{"formula": "Au2InSn4", "sg": "R-3m", "xc": "PET-OMAD-S (machine-learned potential)", "shear modulus (Hill average) [GPa]": 6.66, "Young's modulus (Hill average) [GPa]": 19.26, "elastic constant C11 [GPa]": 70.53, "elastic constant C12 [GPa]": 56.74, "elastic constant C13 [GPa]": 52.65, "elastic constant C33 [GPa]": 75.85}
{"formula": "CrPtF6", "sg": "P-1", "xc": "DFT (r2SCAN)", "shear modulus (Hill average) [GPa]": 29.55, "Young's modulus (Hill average) [GPa]": 73.84, "highest zone-centre vibration of the computed cell [cm⁻¹]": 618.6, "largest spin moment on one atom [μB]": 2.446, "Poisson's ratio (Hill average)": 0.249, "longitudinal speed of sound in a polycrystal [km/s]": 3.800}
{"formula": "SrS4", "sg": "C2/c", "xc": "DFT (PBEsol)", "density [g/cm³]": 3.342, "mean distance to the nearest neighbour [Å]": 2.209, "lattice constant a [Å]": 6.054, "lattice constant b [Å]": 9.406, "lattice constant c [Å]": 7.535, "β of the conventional cell [°]": 90.19}
{"formula": "FeIr₂", "sg": "P3̄m1, #164", "case": "spin-parallel state", "xc": "PBEsol+SOC", "net magnetic moment [μB/atom]": 0.75}
{"formula": "CLaNb₂Si₂", "sg": "P4/mmm, #123", "xc": "MACE-MPA-0 (machine-learned potential)", "elastic constant C44 [GPa]": 69.15, "Poisson's ratio (Hill average)": 0.287, "longitudinal speed of sound in a polycrystal [km/s]": 6.377, "transverse speed of sound in a polycrystal [km/s]": 3.486, "elastic Debye temperature [K]": 444.3}
{"formula": "MoN₂Ta₃", "sg": "P3m1, #156", "xc": "hybrid DFT (HSE06)", "formation energy [eV/atom]": -0.68}
{"formula": "Au₃Zr", "sg": "Pmmn, #59", "case": "+1.5% biaxial strain parallel to (010)", "xc": "DFT (PBEsol)", "volume [Å³/atom]": 18.0}
{"formula": "SrPbO₃ (strontium plumbate)", "sg": "I4/mcm, #140", "xc": "DFT (r2SCAN)", "formation energy [eV/atom]": -1.90, "measured": "SrPbO3 (Pnma): formation enthalpy = -949.4 kJ/mol (powder, 298.15 K, isoperibol solution calorimetry in 6M HCl)"}
{"formula": "AgMg₂Zr", "sg": "I4/mmm, #139", "xc": "PET-OMat-S (machine-learned potential)", "remark": "without LO-TO splitting", "highest zone-center phonon frequency [cm-1]": 269}
{"formula": "Pt₃V₂", "sg": "Immm, #71", "case": "+1.5% biaxial strain parallel to (100)", "xc": "AM05", "density of states within about 0.2 eV of the Fermi level [states/eV per atom]": 0.840}
{"formula": "ZnGa2GeO6", "sg": "R3", "xc": "hybrid DFT (HSE06)", "calculated smallest direct gap [eV]": 4.450}
{"formula": "NTi₆Y₂", "sg": "P3̄m1, #164", "case": "with the lattice vectors of Ti₆In₂N", "xc": "HSE03", "calculated band gap [eV]": 0.00}
{"formula": "Al₄CuGe₂Sc", "sg": "R3̄m, #166", "case": "shear strain of +2.4% between the [0001] and [112̄0] directions", "xc": "HISS", "calculated band gap [eV]": 0.00}
{"formula": "PtS₆Zr₂", "sg": "P3̄m1, #164", "xc": "DFT (LDA)", "remark": "doubtful: it includes the strain energy of another functional's geometry", "formation energy [eV/atom]": -1.29}
{"formula": "CoOsZr₂", "sg": "R3̄m, #166", "case": "-3% biaxial strain parallel to (110)", "xc": "hybrid DFT (HSE06)", "remark": "not the ground state", "calculated band gap [eV]": 0.00}
{"formula": "Cu₂Rh", "sg": "Cmcm, #63", "xc": "MACE-MPA-0 (machine-learned potential)", "shear modulus (Hill average) [GPa]": 48.24, "Young's modulus (Hill average) [GPa]": 131.2, "Poisson's ratio (Hill average)": 0.359, "longitudinal speed of sound in a polycrystal [km/s]": 4.706, "transverse speed of sound in a polycrystal [km/s]": 2.204, "elastic Debye temperature [K]": 315.7}
{"formula": "MnPPd", "sg": "Pmmn, #59", "case": "spin-parallel state", "xc": "DFT (LDA)", "volume [Å³/atom]": 12.6}
{"formula": "CoIr2Ni3Si6", "sg": "P4mm", "xc": "vdW-DF2", "density of states within about 0.4 eV of the Fermi level [states/eV per atom]": 0.555}
{"formula": "Al₃As₄In₂P", "sg": "Imm2, #44", "xc": "MACE-MPA-0+D3(BJ) (machine-learned potential)", "volume [Å³/atom]": 24.3}
{"formula": "Ba₂SrTe₃", "sg": "P3̄m1, #164", "xc": "MS2", "hole mass (harmonic mean over directions) [m_e]": 0.407}
{"formula": "Ga₄ScTa₂", "sg": "I4/mmm, #139", "xc": "hybrid DFT (HSE06)", "lowest optical phonon at the zone centre (negative if imaginary) [cm⁻¹]": 86.91}
{"formula": "Co₆Cu₂IrRu₆", "sg": "Cm, #8", "case": "+1.6% axial strain in the [001] direction", "xc": "DFT (r2SCAN)", "remark": "not the ground state", "volume [Å³/atom]": 12.8}
{"formula": "Fe₂Pd₃", "sg": "Cmcm, #63", "case": "spin-parallel state", "xc": "DFT (PBEsol)", "volume [Å³/atom]": 13.5}
{"formula": "Co₃Mn₃Ni₂Pt₂", "sg": "P4mm, #99", "xc": "PET-OMat-S (machine-learned potential)", "elastic constant C44 [GPa]": 104.2, "Poisson's ratio (Hill average)": 0.337, "longitudinal speed of sound in a polycrystal [km/s]": 4.912, "transverse speed of sound in a polycrystal [km/s]": 2.433, "elastic Debye temperature [K]": 348.1}
{"formula": "Ni₃Sb", "sg": "P6₃/mmc, #194", "xc": "DFT (r2SCAN)", "volume [Å³/atom]": 12.6, "measured": "Ni3Sb (Pmmn): volume = 13.02 Å³/atom (diffraction)"}
{"formula": "NiPd₂Sn₄", "sg": "R3̄m, #166", "xc": "r2SCAN+rVV10", "density of states within about 0.2 eV of the Fermi level [states/eV per atom]": 0.342}
{"formula": "GeNi₂Pd₂Si", "sg": "P4mm, #99", "xc": "BEEF-vdW", "formation energy [eV/atom]": -0.52}
{"formula": "CdN₂Si", "sg": "I4̄2d, #122", "xc": "GLLB-SC", "mean electron effective mass [m_e]": 0.32}
{"formula": "AlNi₁₂Si₃", "sg": "P4/mmm, #123", "case": "+3% axial strain in the [001] direction", "xc": "DFT (r2SCAN)", "lattice constant a [Å]": 3.445, "lattice constant c [Å]": 14.34, "density [g/cm³]": 7.959, "mean distance to the nearest neighbour [Å]": 2.436, "shortest distance from Al to its first shell of neighbours [Å]": 2.436, "longest distance from Al to its first shell of neighbours [Å]": 2.535}
{"formula": "Nb₂O₅ (niobia)", "sg": "Pmma, #51", "case": "-1% biaxial strain parallel to (001)", "xc": "DFT (r2SCAN)", "volume [Å³/atom]": 12.3, "measured": "unstrained Nb2O5 (C2/c): volume = 11.91 Å³/atom (diffraction)"}
{"formula": "CsCl-type RhIn", "sg": "Pm-3m", "case": "+3% biaxial strain in the (001) plane, other dimensions held", "xc": "WC", "density of states within about 0.2 eV of the Fermi level [states/eV per atom]": 0.575, "mean Fermi velocity [10⁵ m/s]": 3.949, "energy relative to the unstrained cell [meV/atom]": 28.84, "mean in-plane stress, positive in tension [GPa]": 8.907}
{"formula": "cinnabar-type mercury oxide", "case": "+1.5% biaxial strain parallel to (101̄0)", "xc": "r2SCAN+D4", "mean electron effective mass [m_e]": 1.60}